PbTaSe2 [P-6m2] was studied in r²SCAN+rVV10, from the Fermi surface, where its direction-averaged plasma frequency equals 4.00 eV. Within r²SCAN, from the Fermi surface, V3Au2 [I4/mmm, tetragonal] is found to have a direction-averaged plasma frequency of 3.68 eV. LaMg8Al4 [I4/mmm, tetragonal] was studied in r²SCAN, from the Fermi surface, where its direction-averaged plasma frequency equals 4.75 eV. Li3AuTl2 [P3m1, trigonal] was studied in r²SCAN, from the Fermi surface, where its direction-averaged plasma frequency equals 6.14 eV. Ti4VN4 [I4/m, tetragonal] was studied in r²SCAN, from the Fermi surface, where its direction-averaged plasma frequency equals 3.51 eV. Within r²SCAN, from the Fermi surface, Ca5Al2Bi6 [Pbam, orthorhombic] is found to have a direction-averaged plasma frequency of 1.65 eV. TcRu3 [P63/mmc, hexagonal] was studied in r²SCAN, from the Fermi surface, where its direction-averaged plasma frequency equals 6.37 eV. Within r²SCAN, from the Fermi surface, Ta3Te2 [R32] is found to have a direction-averaged plasma frequency of 2.75 eV. Within r²SCAN, from the Fermi surface, RbPd4Sb12 [Im-3, cubic] is found to have a direction-averaged plasma frequency of 3.55 eV. Within r²SCAN, from the Fermi surface, Ba4AlSi3 [Pmm2, orthorhombic] is found to have a direction-averaged plasma frequency of 1.69 eV. PbTa3S6 [P63/mcm] was studied in r²SCAN+rVV10, from the Fermi surface, where its direction-averaged plasma frequency equals 2.31 eV. Within r²SCAN, from the Fermi surface, BaAgGa [P213] is found to have a direction-averaged plasma frequency of 1.59 eV. Within r²SCAN+rVV10, from the Fermi surface, BaPb2Bi2 [I4/mmm, tetragonal] is found to have a direction-averaged plasma frequency of 4.11 eV. Y2AsO [Pmmn, orthorhombic] was studied in r²SCAN, from the Fermi surface, where its direction-averaged plasma frequency equals 2.23 eV. Within r²SCAN+rVV10, from the Fermi surface, MgPd2Si [Cmcm, orthorhombic] is found to have a direction-averaged plasma frequency of 4.83 eV. In experiments on Ti (P63/mmc), the plasma energy is 2.52 eV (Drude fit by eye to infrared optical constants). hexagonal close-packed titanium was studied in r²SCAN, from the Fermi surface, where its direction-averaged plasma frequency equals 3.97 eV. AuGeTe [Pmn21, orthorhombic] was studied in r²SCAN+rVV10, from the Fermi surface, where its direction-averaged plasma frequency equals 3.71 eV. Within r²SCAN, from the Fermi surface, CaNb2Tc3 [P4/mmm, tetragonal] is found to have a direction-averaged plasma frequency of 5.21 eV. tetragonal tungsten bronze Sr3Nb5O15 was studied in r²SCAN, from the Fermi surface, where its direction-averaged plasma frequency equals 2.22 eV. Within r²SCAN+rVV10, from the Fermi surface, ZrRhCu2 [Pmmn, orthorhombic] is found to have a direction-averaged plasma frequency of 4.06 eV. Within r²SCAN, from the Fermi surface, BaPt2Al [Pnma, orthorhombic] is found to have a direction-averaged plasma frequency of 3.79 eV. Within r²SCAN, from the Fermi surface, Hf4PdAg [P4/mmm] is found to have a direction-averaged plasma frequency of 3.72 eV. NaHf3N4 [P63/mmc, hexagonal] was studied in r²SCAN, from the Fermi surface, where its direction-averaged plasma frequency equals 3.35 eV. MgTi4C3 [R-3m, rhombohedral] was studied in r²SCAN, from the Fermi surface, where its direction-averaged plasma frequency equals 2.63 eV. Within r²SCAN, from the Fermi surface, Sr3Si4 [Immm] is found to have a direction-averaged plasma frequency of 3.07 eV. Within r²SCAN, from the Fermi surface, Ca3Pt4Zn7 [C2/m, monoclinic] is found to have a direction-averaged plasma frequency of 3.95 eV. Within r²SCAN, from the Fermi surface, Ca2Ta15O32 [R-3, rhombohedral] is found to have a direction-averaged plasma frequency of 0.58 eV. Within r²SCAN, from the Fermi surface, Y2Pt3Cu [P63/mmc, hexagonal] is found to have a direction-averaged plasma frequency of 3.27 eV. Within r²SCAN, from the Fermi surface, Pd5ZnP [P4/mmm] is found to have a direction-averaged plasma frequency of 4.71 eV. MoBe [Cmcm, orthorhombic] was studied in r²SCAN, from the Fermi surface, where its direction-averaged plasma frequency equals 3.04 eV. Within r²SCAN, from the Fermi surface, Ta3C2O [C2/m, monoclinic] is found to have a direction-averaged plasma frequency of 4.60 eV. BaHg2Bi [Pnma, orthorhombic] was studied in r²SCAN, from the Fermi surface, where its direction-averaged plasma frequency equals 2.70 eV.